Computed values

crystal & space group & case & experimental value & theory & remark & result \\
\hline
SnGe2SiS5 & Cm & - & - & rSCAN & - & calculated band-gap energy 0.80 eV \\
GaAl2P3 & P3m1 & (11-20) plane strained biaxially by -1% & - & GGA-PBEsol & - & direction-averaged hole mass mh (harmonic mean) 0.293 m_0; strain energy 2.358 meV atom⁻¹; average in-plane normal stress (+ tensile, − compressive) -1.802 GPa \\
brookite TiO2 & Pbca & - & band gap 3.2 eV (brookite) & GFN1-xTB (tight binding) & - & calculated band-gap energy 2.06 eV \\
Cd8Se2Te3S3 & Pm & - & - & HSE06@PBE & - & calculated Eg (direct) 1.095 eV \\
CoFe & R-3m & - & CoFe (phase not stated): band gap 0 eV (metallic, no gap) & r²SCAN+rVV10 & - & calculated band-gap energy 0.00 eV \\
ZnSnO3 & R32 & (0001) plane strained biaxially by -2% & - & GGA-PBEsol & - & volume per atom 11.2 Å^3/atom \\
Cs2O & R-3m & - & - & GGA-PBE & without LO-TO splitting & highest-frequency Γ mode without LO–TO splitting 272 cm-1 \\
ordered In0.5Ga0.5N & Cm & -4.5% axial strain along [001] at fixed cross-section & In0.5Ga0.5N (alloy, wurtzite, P63mc): band gap 1.75 eV (film, 295 K, optical absorption) & HSE06@PBE & - & calculated Eg (direct) 1.705 eV \\
AlBN2 & Amm2 & - & - & LDA & - & calculated band-gap energy 2.44 eV \\
RbYF4 & R-3m & - & - & GGA-PBEsol & - & density 4.151 g/cc; mean NN distance 2.308 angstrom; length of lattice vector a 3.991 angstrom; c-axis lattice parameter 21.78 angstrom; mean Rb-site bond distance (CN = 6) 2.745 angstrom \\
ordered Ga0.75Al0.25P0.875As0.125 & P3m1 & (0001) plane strained biaxially by +2.25% & - & GGA-PBEsol & - & direction-averaged hole mass mh (harmonic mean) 0.311 m_0; strain energy 11.59 meV atom⁻¹; average in-plane normal stress (+ tensile, − compressive) 4.000 GPa \\
SrCa & Pmma & - & - & GGA-PBEsol & - & formation enthalpy 0.02 eV per atom \\
LaScH6 & R-3m & - & - & GGA-PBE & - & formation enthalpy -0.45 eV per atom \\
Sb2O5 & P2_1/c & (100) plane strained biaxially by +0.8% & unstrained Sb2O5 (C2/c): volume 11.37 Å³/atom (diffraction) & GGA-PBEsol & - & volume per atom 11.7 Å^3/atom \\
Pb2ZrNbO6 & P4/mmm & at 5 GPa & - & GGA-PBEsol & - & volume per atom 13.3 Å^3/atom \\
WTiSi2 & Pmc21 & - & - & GGA-PBE & - & electronic DOS in a window of about ±0.2 eV centered on the Fermi energy 0.715 states/eV per atom \\